At the PBEsol+U level, Ca2Cu2SiGe [P-6m2] shows a V/N of 19.6 Å3/atom. At the r2SCAN meta-GGA level, LaPt2PdSi2 (lanthanum platinum palladium silicide) [P-3m1, no. 164] shows a theoretical electronic band gap of 0.00 eV. At the TPSS level, paramontroseite VO2 [Pnma, no. 62] ([001], [100] shear strain component = +3.6%) shows a net magnetic moment μ of 0.33 μB/atom. At the PBEsol+DMFT level, Zr3MoRh2 [P4/mmm] shows a long-time d-shell moment in the paramagnet (maximum over sites) of 0.111 Bohr magnetons, a max. instantaneous d moment of 1.734 Bohr magnetons and a mass enhancement m*/m of 1.077. At the PET-OMat-S (machine-learned potential) level, CaAuCd3 [I4mm] shows a bulk modulus K of 46 GPa. According to HSE06 hybrid DFT, SrInS2Cl [C2/m] has a theoretical minimum direct energy gap of 2.896 eV. According to DFT (PBEsol), ZnCl2 (zinc chloride) [I-42d, no. 122] has a theoretical minimum direct energy gap of 4.040 eV. According to DFT (PBEsol), LaCuAgGe2 (lanthanum copper silver germanide) [I-4m2, no. 119] (remark: without LO-TO splitting) has a highest optical phonon frequency at Γ of 245 cm^-1. At the optPBE-vdW level, intermetallic InGa5Bi6 [P3m1, no. 156] (external pressure of 8 GPa) shows a V/N of 29.7 Å3/atom. According to DFT (PBEsol), K3AgBr3I [Cm, no. 8] (remark: without LO-TO splitting) has a highest optical phonon frequency at Γ of 158 cm^-1. According to r2SCAN meta-GGA, Li2CrInO4 (lithium chromium indium oxide) [C2/m, no. 12] has a V/N of 9.9 Å3/atom. At the DFT (PBEsol) level, intermetallic HfTiRh6 [P4/mmm, no. 123] shows a ΔH_f of -0.68 eV/atom. At the PET-OMat-S (machine-learned potential) level, Y4RuCu3 [P4/mmm] shows a V/N of 20.6 Å3/atom. According to DFT (PBEsol), NbSb4 (niobium antimonide) [C2/c, no. 15] has a ΔH_f of 0.05 eV/atom. According to r2SCAN+SOC, intermetallic YCu4Zn2 [I4/mmm, no. 139] ((001)-plane biaxial strain: +1.5%) has a density of states within about 0.2 eV of the Fermi energy of 0.450 states/eV per atom, a strain-induced change in total energy of 4.591 meV atom⁻¹ and an average in-plane stress (tensile positive) of 3.312 GPa. At the HSE06 hybrid DFT level, HfRu2Si2 [I4/mmm] shows a lowest zone-center optical phonon frequency (negative if imaginary) of 95.90 cm^-1. At the optB88-vdW level, intermetallic MgV2Rh3 [P4/mmm, no. 123] shows a net magnetic moment μ of 0.09 μB/atom. According to DFT (PBEsol), NbO [Pm-3m] (+1% uniaxial strain along [111]) has a density of states within about 0.2 eV of the Fermi energy of 0.379 states/eV per atom, a strain-induced change in total energy of 1.130 meV atom⁻¹ and a uniaxial stress σ (positive in tension) of 2.976 GPa. At the MACE-MPA-0 (machine-learned potential) level, Y3Lu3Al2O2 (yttrium lutetium aluminum oxide) [Fmmm, no. 69] shows a V/N of 20.9 Å3/atom. According to LAK, intermetallic ScCuCoGa [F-43m, no. 216] (remark: doubtful: a missing or small moment may come from starting with too little spin, or none) has a V/N of 14.4 Å3/atom. According to r2SCAN meta-GGA, Mg2Pb3S5 [R-3m] has a theoretical minimum direct energy gap of 1.280 eV. According to HSE06 hybrid DFT, intermetallic ScNiSn [F-43m, no. 216] has a V/N of 19.2 Å3/atom. Experimentally, ScNiSn (Pnma) has a volume of 18.03 Å³/atom (diffraction). At the SOGGA level, V2WMoSi4 (vanadium tungsten molybdenum silicide) [Pmm2, no. 25] shows a ΔH_f of -0.37 eV/atom. At the rev-vdW-DF2 level, Pb5S2Se3 [I4/mmm, no. 139] shows a V/N of 29.4 Å3/atom.